Calculated properties

- orthorhombic TiGeO4 (Cmmm, #65): r2SCANh net magnetization 0.00 μB/atom
- rhombohedral NaYSe2 (R-3m, #166): DFT-r2SCAN density ρ 4.38 g/cm^3, formation energy with respect to competing phases -147 meV per atom, E_coh 4.56 eV atom⁻¹
- tetragonal CaSc4Rh5 (P4/mmm, #123), (0 0 1)-oriented surface: DFT-r2SCAN electron work function 2.34 eV
- monoclinic CaY2Te4 (P2/m, #10): DFT-r2SCAN lattice contribution to the thermal conductivity at 300 K, maximized over direction (Boltzmann equation, r2SCAN functional) 4.20 W/m·K
- monoclinic Ga4TiO8 (C2/m, #12), temperature: 300, grain: 20: Boltzmann equation in PET-MAD, on a structure that the potential relaxed and DFT didn't relative coherence contribution to the lattice thermal conductivity at 300 K (BTE, machine-learned potential) 7.81 %, four-phonon scattering fraction for heat-carrying phonons at 300 K (BTE, MLIP) 9.5 %, MFP below which phonons contribute 50% of κ_lat at 300 K (ML potential, BTE) 19.2 nm, phonon thermal conductivity along a at 300 K from the BTE with MLIP force constants 3.88 W/m·K, bb component of the lattice thermal conductivity tensor at 300 K (BTE with MLIP force constants) 13.54 W/m·K, κ_L,c(300 K) from MLIP + phonon BTE 4.83 W/m·K
- cubic GeTe: rev-vdW-DF2 ΔH_f -0.09 eV atom⁻¹ [expt.: GeTe (R3m): formation enthalpy -49.5 kJ/mol (powder, 298 K)]
- orthorhombic Mn3Zn11 (Cmmm, #65), (1 1 0)-oriented surface: DFT-r2SCAN γ_surf 1.38 J m⁻²
- monoclinic Ni2Te3O8 (C2/c, #15): Boltzmann equation in r2SCAN+U (remark: without scattering by spins) κ_L,max/κ_L,min at 300 K from the r²SCAN+U phonon BTE 1.28, lowest directional κ_L at 300 K (r²SCAN+U) 3.34 W/m·K, Tr(κ_ph)/3 at 300 K from the phonon Boltzmann equation at the r2SCAN+U level 3.68 W/m·K